Formula, Symmetry, System, Theory, Remark, Result, observed
lutetium bismuth oxide (LuBiO3), R3c, -, PBEsol+D3(BJ), -, shear modulus (Hill average) 46.46 GPa; Young's modulus (Hill average) 123.9 GPa; elastic constant C11 230.8 GPa; elastic constant C12 139.7 GPa; elastic constant C13 84.14 GPa; elastic constant C33 127.2 GPa, -
lithium lutetium arsenide (Li3LuAs2), P-3m1, -, PBEsol, -, shear modulus (Hill average) 50.96 GPa; Young's modulus (Hill average) 118.7 GPa; elastic constant C11 136.1 GPa; elastic constant C12 24.31 GPa; elastic constant C13 22.72 GPa; elastic constant C33 120.7 GPa, -
nickel gold antimonide (Ni9AuSb2), P4/mmm, -, SevenNet-l3i5 (machine-learned potential), -, shear modulus (Hill average) 57.22 GPa; Young's modulus (Hill average) 154.5 GPa; elastic constant C11 229.2 GPa; elastic constant C12 135.6 GPa; elastic constant C13 145.9 GPa; elastic constant C33 230.9 GPa, -
B4N3P, Amm2, -, GFN1-xTB (tight binding), -, shear modulus (Hill average) 231.9 GPa; Young's modulus (Hill average) 548.2 GPa; Poisson's ratio (Hill average) 0.182; Vickers hardness (empirical estimate) 35.01 GPa; longitudinal speed of sound in a polycrystal 13.57 km/s; transverse speed of sound in a polycrystal 8.461 km/s, -
Mn3FePdNi3 intermetallic, P4mm, -, MACE-MPA-0 (machine-learned potential), doubtful: it relaxed to a cell whose proportions differ from the given one's by over 8%, shear modulus (Hill average) 50.68 GPa; Young's modulus (Hill average) 137.2 GPa; elastic constant C11 190.4 GPa; elastic constant C12 120.5 GPa; elastic constant C13 153.2 GPa; elastic constant C33 176.8 GPa, -
Ta3Ag2, I4/mmm, -, MACE-MPA-0 (machine-learned potential), -, shear modulus (Hill average) 38.67 GPa; Young's modulus (Hill average) 104.7 GPa; elastic constant C11 192.7 GPa; elastic constant C12 144.5 GPa; elastic constant C13 114.0 GPa; elastic constant C33 104.2 GPa, -
lutetium oxide (Lu2O), P-3m1, -, SevenNet-l3i5 (machine-learned potential), -, shear modulus (Hill average) 40.76 GPa; Young's modulus (Hill average) 102.7 GPa; elastic constant C11 95.73 GPa; elastic constant C12 15.62 GPa; elastic constant C13 63.31 GPa; elastic constant C33 310.1 GPa, -
strontium iodide (SrI2), R-3m, -, BEEF-vdW, -, shear modulus (Hill average) 4.24 GPa; Young's modulus (Hill average) 10.98 GPa; elastic constant C11 20.94 GPa; elastic constant C12 6.54 GPa; elastic constant C13 4.87 GPa, -
lutetium tantalum sulfide (LuTaS4), P2/m, using the ScTaS4 cell parameters, r2SCAN+D3(BJ), -, shear modulus (Hill average) 30.90 GPa; Young's modulus (Hill average) 76.12 GPa; Poisson's ratio (Hill average) 0.232, -
Ru4CoPt3Al8, I4/mmm, -, PET-OMat-S (machine-learned potential), -, shear modulus (Hill average) 105.8 GPa; Young's modulus (Hill average) 267.9 GPa; elastic constant C11 328.2 GPa; elastic constant C12 117.4 GPa; elastic constant C13 134.4 GPa; elastic constant C33 287.1 GPa, -
YAg2Ga2 intermetallic, I4/mmm, -, PET-OMAD-S (machine-learned potential), -, shear modulus (Hill average) 30.12 GPa; Young's modulus (Hill average) 81.39 GPa; elastic constant C11 106.9 GPa; elastic constant C12 82.11 GPa; elastic constant C13 77.77 GPa; elastic constant C33 134.7 GPa, -
YBaO6I, P312, -, SevenNet-0 (machine-learned potential), -, shear modulus (Hill average) 30.19 GPa; Young's modulus (Hill average) 79.12 GPa; elastic constant C11 150.9 GPa; elastic constant C12 83.99 GPa; elastic constant C13 40.08 GPa; elastic constant C33 69.47 GPa, -
Y3NiZn2Al3 intermetallic, P-62m, -, MACE-MPA-0 (machine-learned potential), -, shear modulus (Hill average) 42.59 GPa; Young's modulus (Hill average) 105.7 GPa; elastic constant C11 112.5 GPa; elastic constant C12 35.36 GPa; elastic constant C13 51.58 GPa; elastic constant C33 111.2 GPa, -
MgSc3Ru6Ni2 intermetallic, R3m, -, PET-OMat-S (machine-learned potential), -, shear modulus (Hill average) 50.95 GPa; Young's modulus (Hill average) 139.0 GPa; elastic constant C11 251.6 GPa; elastic constant C12 181.9 GPa; elastic constant C13 105.7 GPa; elastic constant C33 256.3 GPa, -
ruthenium(IV) oxide (RuO2), Pa-3, -, MACE-MPA-0 (machine-learned potential), -, shear modulus (Hill average) 115.3 GPa; Young's modulus (Hill average) 304.7 GPa; elastic constant C11 448.6 GPa; elastic constant C12 202.8 GPa; elastic constant C44 110.5 GPa; Poisson's ratio (Hill average) 0.322, C44 = 144 GPa (Brillouin scattering)
Cs3ClBr2, P-3m1, -, LDA, -, shear modulus (Hill average) 6.86 GPa; Young's modulus (Hill average) 18.21 GPa; elastic constant C11 26.73 GPa; elastic constant C12 10.17 GPa; elastic constant C13 15.60 GPa, -
AlIn5As4Sb2, P3m1, -, PBEsol, -, shear modulus (Hill average) 24.19 GPa; Young's modulus (Hill average) 62.80 GPa; elastic constant C11 87.42 GPa; elastic constant C12 36.39 GPa; elastic constant C13 30.22 GPa; elastic constant C33 98.79 GPa, -
PdH2, Fm-3m, -, PBEsol, -, shear modulus (Hill average) 26.60 GPa; Young's modulus (Hill average) 75.85 GPa; Poisson's ratio (Hill average) 0.426; longitudinal speed of sound in a polycrystal 4.951 km/s; transverse speed of sound in a polycrystal 1.780 km/s; elastic Debye temperature 312.5 K, -
Li5NI2, Immm, -, PET-OMAD-S+D3(BJ) (machine-learned potential), -, shear modulus (Hill average) 9.94 GPa; Young's modulus (Hill average) 26.76 GPa; Poisson's ratio (Hill average) 0.346; longitudinal speed of sound in a polycrystal 3.514 km/s; transverse speed of sound in a polycrystal 1.706 km/s; elastic Debye temperature 216.3 K, -
ordered GaAs0.2Sb0.8, I-4, -, SevenNet-0+D3(BJ) (machine-learned potential), -, shear modulus (Hill average) 17.06 GPa; Young's modulus (Hill average) 45.92 GPa; elastic constant C11 68.96 GPa; elastic constant C12 37.65 GPa; elastic constant C13 41.24 GPa; elastic constant C33 67.97 GPa, -
aluminum selenide (Al3Se2), R-3m, -, MACE-MPA-0 (machine-learned potential), -, shear modulus (Hill average) 23.04 GPa; Young's modulus (Hill average) 59.42 GPa; elastic constant C11 77.97 GPa; elastic constant C12 22.66 GPa; elastic constant C13 34.67 GPa; elastic constant C33 87.56 GPa, -
CO2, P42/mnm, -, MACE-MPA-0+D3(BJ) (machine-learned potential), doubtful: it relaxed to a cell whose proportions differ from the given one's by over 8%, shear modulus (Hill average) 2.69 GPa; Young's modulus (Hill average) 7.21 GPa; energy relative to the Pnma structure -8.16 meV/atom; Poisson's ratio (Hill average) 0.342, "CO2 (Pa-3): Poisson's ratio = 0.26 (80 K); CO2 (solid, Pa-3): Young's modulus = 13.12 GPa (80 K)"
CaNi2Ga intermetallic, P6_3/mmc, -, PET-OMat-S (machine-learned potential), -, shear modulus (Hill average) 29.92 GPa; Young's modulus (Hill average) 77.43 GPa; elastic constant C11 160.9 GPa; elastic constant C12 71.63 GPa; elastic constant C13 18.26 GPa; elastic constant C33 80.86 GPa, -
gadolinium chromium carbide (GdCr4C4), I4/m, -, SevenNet-0 (machine-learned potential), -, shear modulus (Hill average) 61.24 GPa; Young's modulus (Hill average) 162.9 GPa; elastic constant C11 236.2 GPa; elastic constant C12 121.5 GPa; elastic constant C13 124.7 GPa; elastic constant C33 220.5 GPa, -
C6H6N2O4Se, Cc, -, rVV10, -, shear modulus (Hill average) 7.25 GPa; Young's modulus (Hill average) 19.15 GPa; Poisson's ratio (Hill average) 0.321, -
La2Al intermetallic, Pnma, -, PET-OMat-S (machine-learned potential), -, shear modulus (Hill average) 15.73 GPa; Young's modulus (Hill average) 41.61 GPa; Poisson's ratio (Hill average) 0.323; longitudinal speed of sound in a polycrystal 3.310 km/s; transverse speed of sound in a polycrystal 1.693 km/s; elastic Debye temperature 180.3 K, -
magnesium gallium tin oxide (MgGa2SnO6), P-3m1, -, MACE-MPA-0+D3(BJ) (machine-learned potential), -, shear modulus (Hill average) 36.17 GPa; Young's modulus (Hill average) 89.71 GPa; elastic constant C11 236.4 GPa; elastic constant C12 88.85 GPa; elastic constant C13 21.07 GPa; elastic constant C33 30.70 GPa, -
zinc nickel bromide (ZnNi2Br6), P-31m, using the CdNi2Br6 cell parameters, r2SCAN+rVV10, -, shear modulus (Hill average) 12.07 GPa; Young's modulus (Hill average) 29.75 GPa; elastic constant C11 70.10 GPa; elastic constant C12 20.61 GPa; elastic constant C13 3.95 GPa; elastic constant C33 16.18 GPa, -
iron palladium magnesium nitride (FePdMg2N), P4/mmm, -, MACE-MPA-0 (machine-learned potential), -, shear modulus (Hill average) 46.15 GPa; Young's modulus (Hill average) 119.6 GPa; elastic constant C11 137.8 GPa; elastic constant C12 47.04 GPa; elastic constant C13 88.08 GPa; elastic constant C33 200.2 GPa, -
TaV4Mo intermetallic, Cmmm, -, PET-OMat-S (machine-learned potential), -, shear modulus (Hill average) 46.18 GPa; Young's modulus (Hill average) 127.8 GPa; Poisson's ratio (Hill average) 0.384; longitudinal speed of sound in a polycrystal 5.206 km/s; transverse speed of sound in a polycrystal 2.260 km/s; elastic Debye temperature 310.2 K, -
NbWMn4, P-3m1, -, MACE-MPA-0 (machine-learned potential), -, shear modulus (Hill average) 73.39 GPa; Young's modulus (Hill average) 197.2 GPa; elastic constant C11 317.4 GPa; elastic constant C12 159.6 GPa; elastic constant C13 157.8 GPa; elastic constant C33 304.7 GPa, -
Ru2CuAl4, I4/mmm, -, PET-OMat-S (machine-learned potential), -, shear modulus (Hill average) 47.51 GPa; Young's modulus (Hill average) 127.1 GPa; elastic constant C11 166.6 GPa; elastic constant C12 155.3 GPa; elastic constant C13 72.33 GPa; elastic constant C33 238.3 GPa, -